Computed values

When Rh4PdPt3O8 (space group R-3m) is calculated with DFT-r2SCAN, the V/N is 12 Å³/atom. When Ag3Cu (space group R-3m) is calculated with DFT-PBEsol, the V/N is 15 Å³/atom. When Sc₄CoRu₃C₈ (space group I4̄2m, No. 121) is calculated with DFT-PBEsol, the V/N is 11 Å³/atom. We ran DFT-PBEsol on In₂Sn (space group C2/m, No. 12) and found that its V/N is 26 Å³/atom. When CuBSTe (space group I212121) is calculated with SOGGA, the V/N is 17 Å³/atom. We ran DFT-r2SCAN on YScN₂ (space group R3̄m, No. 166) and found that its V/N is 13 Å³/atom. We ran HSEsol on TaNi₂Ge₃ (space group P4/mmm, No. 123) and found that its V/N is 14 Å³/atom. When InAu2SbBi2 (space group Cm) is calculated with DFT-HSE06, the V/N is 27 Å³/atom. When Ra₂TlTaO₆ (space group Fm3̄m, No. 225) is calculated with DFT-PBEsol, the V/N is 15 Å³/atom. We ran DFT-PBEsol on Li2AgAsSe3S (space group Cm) and found that its V/N is 23 Å³/atom. When WMo2S5Te (space group Cm) is calculated with rVV10, the V/N is 20 Å³/atom. When TaV₃Mn₂Os₂ (space group I4mm, No. 107) is calculated with DFT-PBEsol, the V/N is 13 Å³/atom. When WPt₃Cu₂ (space group P4/mmm, No. 123) is calculated with DFT-PBEsol, the V/N is 14 Å³/atom. We ran DFT-HSE06 on barium thioaluminate (space group P4/nbm, No. 125) and found that its V/N is 26 Å³/atom. We ran DFT-PBEsol on MnRh5Cu2 (space group I4/mmm) and found that its V/N is 13 Å³/atom. We ran rev-vdW-DF2 on CaGe2P2 (space group C2/m) and found that its V/N is 21 Å³/atom. We ran DFT-PBEsol on Y₃ScAg₂ (space group P4/mmm, No. 123) and found that its V/N is 24 Å³/atom. We ran PET-MAD-S 1.6 (machine-learned potential) on K₂NaNbSe₄ (space group I4̄2m, No. 121) and found that its V/N is 30 Å³/atom. When VCo3 (space group Pm-3m) is calculated with DFT-r2SCAN, the V/N is 10 Å³/atom. Experiment gives VCo3 (P6/mmm) a volume of 11.21 Å³/atom (diffraction). When HgZnSe₂ (space group I4̄2d, No. 122) is calculated with DFT-HSE06, the V/N is 26 Å³/atom. When Ir₃Rh₅Sn₄ (space group Pm, No. 6) is calculated with DFT-HSE06, the V/N is 16 Å³/atom. When Cs₂IrCl₄I₂ (space group I4/mmm, No. 139) is calculated with DFT-PBEsol (remark: doubtful), the V/N is 31 Å³/atom. We ran DFT-PBEsol on YPd₂Sn₂ (space group P4/nmm, No. 129) and found that its V/N is 21 Å³/atom. When Ba₂ZnNAs (space group P2₁/m, No. 11) is calculated with DFT-PBEsol, the V/N is 25 Å³/atom.